Calculated properties

Crystal, Symmetry, Case, Theory, Result, measured
HfZrBSi, #123, -, DFT-PBEsol, elastic modulus C13 39.57 GPa; elastic modulus C33 350.3 GPa; elastic modulus C44 41.27 GPa; direction-averaged Drude plasma frequency 5.446 eV; Drude plasma frequency for light polarized in the basal plane 5.441 eV; ρ_0λ averaged over transport directions 11.62 10⁻¹⁶ Ω m², -
Al2SeS, #160, -, rev-vdW-DF2, elastic modulus C13 10.06 GPa; elastic modulus C33 36.22 GPa; elastic modulus C44 9.39 GPa; polycrystalline Poisson's ratio ν (Hill average) 0.246, -
VAs (vanadium arsenide), #194, -, DFT-PBEsol, elastic modulus C13 152.4 GPa; elastic modulus C33 303.3 GPa; elastic modulus C44 194.8 GPa; polycrystalline Poisson's ratio ν (Hill average) 0.262; longitudinal wave velocity of the polycrystalline aggregate 6.255 km/s; polycrystalline shear wave velocity 3.554 km/s, -
MoTaW2, #123, -, DFT-PBEsol, elastic modulus C13 182.1 GPa; elastic modulus C33 486.3 GPa; elastic modulus C44 114.2 GPa; direction-averaged Drude plasma frequency 6.997 eV; Drude plasma frequency for light polarized in the basal plane 6.953 eV; ω_p ∥ c 7.083 eV, -
WMoC, #160, -, DFT-PBEsol, elastic modulus C13 226.1 GPa; elastic modulus C33 559.1 GPa; elastic modulus C44 117.2 GPa; direction-averaged Drude plasma frequency 6.247 eV; Drude plasma frequency for light polarized in the basal plane 6.668 eV; ω_p ∥ c 5.306 eV, -
InGaPSb, #99, -, DFT-PBEsol, elastic modulus C13 37.56 GPa; elastic modulus C33 76.47 GPa; elastic modulus C44 10.10 GPa; polycrystalline Poisson's ratio ν (Hill average) 0.376; longitudinal wave velocity of the polycrystalline aggregate 3.389 km/s; polycrystalline shear wave velocity 1.510 km/s, -
NbAs, P63/mmc, -, DFT-PBEsol, elastic modulus C13 150.6 GPa; elastic modulus C33 256.0 GPa; elastic modulus C44 105.6 GPa; polycrystalline Poisson's ratio ν (Hill average) 0.329; longitudinal wave velocity of the polycrystalline aggregate 5.555 km/s; polycrystalline shear wave velocity 2.807 km/s, -
wurtzite zinc sulfide, -, -, DFT-PBEsol, elastic modulus C13 47.28 GPa; elastic modulus C33 151.2 GPa; elastic modulus C44 28.33 GPa; polycrystalline Poisson's ratio ν (Hill average) 0.313; longitudinal wave velocity of the polycrystalline aggregate 5.434 km/s; polycrystalline shear wave velocity 2.833 km/s, "C13 = 50.9 GPa, C33 = 138 GPa (single crystal, ultrasonic), C44 = 28.6 GPa, Poisson's ratio = 0.31 (single crystal); ZnS (F-43m): longitudinal speed of sound = 5.398 km/s (295 K, Voigt-Reuss-Hill average of measured elastic constants); ZnS (sphalerite, F-43m): transverse speed of sound = 2.56 km/s (mean value for mineral)"
SiC, P-6m2, -, DFT-PBEsol, elastic modulus C13 33.26 GPa; elastic modulus C33 532.5 GPa; elastic modulus C44 102.8 GPa; polycrystalline Poisson's ratio ν (Hill average) 0.187; longitudinal wave velocity of the polycrystalline aggregate 11.60 km/s; polycrystalline shear wave velocity 7.193 km/s, "SiC (phase not stated): Poisson's ratio = 0.14 (ceramic grade SiC-2), longitudinal speed of sound = 11800 m/s (ceramic, 1.8% porosity), transverse speed of sound = 7750 m/s (ceramic, ultrasonic pulse-echo)"
TiIrAl, #107, -, DFT-PBEsol, elastic modulus C13 152.3 GPa; elastic modulus C33 185.9 GPa; elastic modulus C44 113.2 GPa; direction-averaged Drude plasma frequency 3.291 eV; Drude plasma frequency for light polarized in the basal plane 2.990 eV; ω_p ∥ c 3.823 eV, -
Ga2AlP2As, #119, -, DFT (LDA), elastic modulus C13 63.96 GPa; elastic modulus C33 128.3 GPa; elastic modulus C44 61.33 GPa; polycrystalline Poisson's ratio ν (Hill average) 0.265; estimated Vickers hardness (empirical correlation) 7.264 GPa; longitudinal wave velocity of the polycrystalline aggregate 6.104 km/s, -
Nb2RuCu, #139, -, DFT-PBEsol, elastic modulus C13 181.6 GPa; elastic modulus C33 328.3 GPa; elastic modulus C44 106.3 GPa; direction-averaged Drude plasma frequency 5.759 eV; Drude plasma frequency for light polarized in the basal plane 5.898 eV; ω_p ∥ c 5.470 eV, -
RhCuAl2, #123, -, DFT-PBE, elastic modulus C13 132.1 GPa; elastic modulus C33 184.7 GPa; elastic modulus C44 100.6 GPa; polycrystalline Poisson's ratio ν (Hill average) 0.314; longitudinal wave velocity of the polycrystalline aggregate 5.930 km/s; polycrystalline shear wave velocity 3.090 km/s, -
GaBP2, R3m, -, DFT-PBEsol, elastic modulus C13 49.92 GPa; elastic modulus C33 281.8 GPa; elastic modulus C44 73.52 GPa; polycrystalline Poisson's ratio ν (Hill average) 0.208; estimated Vickers hardness (empirical correlation) 12.19 GPa; longitudinal wave velocity of the polycrystalline aggregate 7.604 km/s, -
InBN2, #115, -, DFT (LDA), elastic modulus C13 166.4 GPa; elastic modulus C33 455.2 GPa; elastic modulus C44 127.4 GPa; polycrystalline Poisson's ratio ν (Hill average) 0.279; longitudinal wave velocity of the polycrystalline aggregate 7.727 km/s; polycrystalline shear wave velocity 4.277 km/s, -
CuIr, #123, -, DFT (LDA), elastic modulus C13 243.5 GPa; elastic modulus C33 289.2 GPa; elastic modulus C44 120.4 GPa; polycrystalline Poisson's ratio ν (Hill average) 0.361; longitudinal wave velocity of the polycrystalline aggregate 4.826 km/s; polycrystalline shear wave velocity 2.250 km/s, -
Ca2AsBr, #166, -, PBEsol+D3, elastic modulus C13 26.56 GPa; elastic modulus C33 56.39 GPa; elastic modulus C44 27.51 GPa; polycrystalline Poisson's ratio ν (Hill average) 0.243; longitudinal wave velocity of the polycrystalline aggregate 4.468 km/s; polycrystalline shear wave velocity 2.602 km/s, -
δ′-niobium nitride, -, -, DFT-r2SCAN, elastic modulus C13 163.9 GPa; elastic modulus C33 666.2 GPa; elastic modulus C44 210.2 GPa; direction-averaged Drude plasma frequency 3.097 eV; Drude plasma frequency for light polarized in the basal plane 2.899 eV; ω_p ∥ c 3.458 eV, "NbN (Fm-3m): plasma energy = 10.6 eV (film, ellipsometry), plasma energy = 7.17 eV (film, 295 K, Drude-Lorentz fit to published optical spectra), plasma energy = 8.89 eV (film, Drude-Lorentz fit to a published dielectric function)"
alpha-NbPd3, -, -, DFT-PBEsol, elastic modulus C13 178.2 GPa; elastic modulus C33 329.9 GPa; elastic modulus C44 124.5 GPa; polycrystalline Poisson's ratio ν (Hill average) 0.316; longitudinal wave velocity of the polycrystalline aggregate 5.588 km/s; polycrystalline shear wave velocity 2.899 km/s, -
Zn2STe, #115, -, DFT-PBEsol, elastic modulus C13 50.19 GPa; elastic modulus C33 84.32 GPa; elastic modulus C44 36.08 GPa; polycrystalline Poisson's ratio ν (Hill average) 0.307; longitudinal wave velocity of the polycrystalline aggregate 4.388 km/s; polycrystalline shear wave velocity 2.318 km/s, -
AlZrC2, #166, -, DFT-PBEsol, elastic modulus C13 129.5 GPa; elastic modulus C33 311.7 GPa; elastic modulus C44 52.07 GPa; direction-averaged Drude plasma frequency 5.608 eV; Drude plasma frequency for light polarized in the basal plane 5.800 eV; ω_p ∥ c 5.204 eV, -
RhCuTi2, #123, -, DFT-PBEsol, elastic modulus C13 161.4 GPa; elastic modulus C33 200.8 GPa; elastic modulus C44 59.70 GPa; direction-averaged Drude plasma frequency 4.075 eV; Drude plasma frequency for light polarized in the basal plane 4.462 eV; ω_p ∥ c 3.164 eV, -
Al3Ag, #123, in the Ru3Ag lattice, DFT-PBEsol, elastic modulus C13 113.0 GPa; elastic modulus C33 248.8 GPa; elastic modulus C44 71.06 GPa; direction-averaged Drude plasma frequency 9.152 eV; Drude plasma frequency for light polarized in the basal plane 9.868 eV; ω_p ∥ c 7.517 eV, -
Li2CN2, I4/mmm, +1.5% biaxial strain in the (001) plane, DFT-PBEsol, elastic modulus C13 41.01 GPa; elastic modulus C33 125.5 GPa; elastic modulus C44 6.69 GPa; ΔE vs. the undeformed cell 0.920 meV atom⁻¹; mean in-plane stress (negative in compression) 0.955 GPa; polycrystalline Poisson's ratio ν (Hill average) 0.357, -
InAl2BN4, #111, uniaxial strain ε = +2% along [001], DFT-PBEsol, elastic modulus C13 142.8 GPa; elastic modulus C33 317.8 GPa; elastic modulus C44 151.9 GPa; ΔE vs. the undeformed cell 2.621 meV atom⁻¹; longitudinal stress in uniaxial tension (+) or compression (−) 4.330 GPa; polycrystalline Poisson's ratio ν (Hill average) 0.261, -
AlB2-type scandium diboride, -, -, DFT-PBEsol, elastic modulus C13 75.59 GPa; elastic modulus C33 382.8 GPa; elastic modulus C44 196.1 GPa; polycrystalline Poisson's ratio ν (Hill average) 0.119; longitudinal wave velocity of the polycrystalline aggregate 11.23 km/s; polycrystalline shear wave velocity 7.386 km/s, -
TiHfC2, P4/mmm, -, DFT-PBEsol, elastic modulus C13 106.8 GPa; elastic modulus C33 545.4 GPa; elastic modulus C44 169.0 GPa; direction-averaged Drude plasma frequency 3.517 eV; Drude plasma frequency for light polarized in the basal plane 3.494 eV; ω_p ∥ c 3.562 eV, -
AgCuIn2, P-3m1, -, DFT-PBEsol, elastic modulus C13 65.13 GPa; elastic modulus C33 117.2 GPa; elastic modulus C44 33.88 GPa; direction-averaged Drude plasma frequency 8.381 eV; Drude plasma frequency for light polarized in the basal plane 8.738 eV; ω_p ∥ c 7.616 eV, -
VNbC, P3m1, -, DFT-r2SCAN, elastic modulus C13 123.2 GPa; elastic modulus C33 433.1 GPa; elastic modulus C44 66.41 GPa; Drude plasma frequency for light polarized in the basal plane 2.701 eV; ρ_0λ averaged over transport directions 23.83 10⁻¹⁶ Ω m²; ab-plane ρ × λ 25.60 10⁻¹⁶ Ω m², -
TaMo2, #139, in the WMo2 lattice, DFT-PBEsol, elastic modulus C13 198.0 GPa; elastic modulus C33 496.5 GPa; elastic modulus C44 115.3 GPa; polycrystalline Poisson's ratio ν (Hill average) 0.312; longitudinal wave velocity of the polycrystalline aggregate 5.947 km/s; polycrystalline shear wave velocity 3.110 km/s, -
ScInN2, #160, -, DFT-PBE, elastic modulus C13 81.59 GPa; elastic modulus C33 220.8 GPa; elastic modulus C44 36.04 GPa; polycrystalline Poisson's ratio ν (Hill average) 0.343; longitudinal wave velocity of the polycrystalline aggregate 6.166 km/s; polycrystalline shear wave velocity 3.018 km/s, -
Ta2RuCu, I4/mmm, -, DFT-r2SCAN, elastic modulus C13 189.7 GPa; elastic modulus C33 338.6 GPa; elastic modulus C44 108.9 GPa; direction-averaged Drude plasma frequency 5.740 eV; Drude plasma frequency for light polarized in the basal plane 5.841 eV; ω_p ∥ c 5.535 eV, -